DFT results

O₄RhTa (I4₁md) by r2SCAN -> volume per atom 11.2 Å³/atom
InNbF6 (Fm-3m) by PBE -> volume per atom 26.7 Å³/atom
vacancy-ordered double perovskite Cs2PtCl6 (Fm-3m) by HSEsol -> volume per atom 29.9 Å³/atom [experimental value: volume 29.35 Å³/atom (diffraction)]
FeMn₂Si (Cmcm) by r2SCAN -> volume per atom 12.1 Å³/atom
Li3Ir3In2 (Pn-3m), no spin by r2SCAN -> volume per atom 14.9 Å³/atom
Cs2Au2Sb (P-3m1) by r2SCAN -> volume per atom 39.8 Å³/atom
AlNi₄Si (P6̄) by r2SCAN -> volume per atom 11.0 Å³/atom
CuTe₂Y (P2/m) by r2SCAN -> volume per atom 28.1 Å³/atom
Ca₂Mn₂NiSb₄ (P4mm) by PBE -> volume per atom 23.3 Å³/atom
CuNaS₂ (P4/nmm) by r2SCAN -> volume per atom 19.7 Å³/atom
Cl₆CrNb (C2) by r²SCAN+U+rVV10 -> volume per atom 24.8 Å³/atom
Cu₃FeO₄ (P2₁/m) by r2SCAN -> volume per atom 10.8 Å³/atom
AlNa₃P₂ (Ibam) by r2SCAN -> volume per atom 22.3 Å³/atom [experimental value: volume 22.63 Å³/atom (diffraction)]
NNiTi (P4/nmm) by r2SCAN -> volume per atom 10.1 Å³/atom
CsNi₂Te₂ (I4/mmm) by PBE -> volume per atom 27.4 Å³/atom
P₂Th (I4mm) by r2SCAN -> volume per atom 22.5 Å³/atom
MnPt₂Si₃Ti₃ (Amm2) by r2SCAN -> volume per atom 14.5 Å³/atom
InMgTh (P6̄2m) by r2SCAN -> volume per atom 27.1 Å³/atom
CaBePN3 (Cc) by r2SCAN -> volume per atom 10.1 Å³/atom
CsTlCdCl4 (P21/m) by r²SCAN+rVV10 -> volume per atom 31.9 Å³/atom
AuCsHg (Pnma) by r2SCAN -> volume per atom 32.8 Å³/atom
Sr2CoRuO6 (C2/m) by r²SCAN+U -> volume per atom 12.0 Å³/atom
Cu₂SnTe₄Tl₂ (Ibam), no spin by r²SCAN+rVV10 -> volume per atom 29.6 Å³/atom
AlHf₂ (I4/mcm) by r2SCAN -> volume per atom 20.2 Å³/atom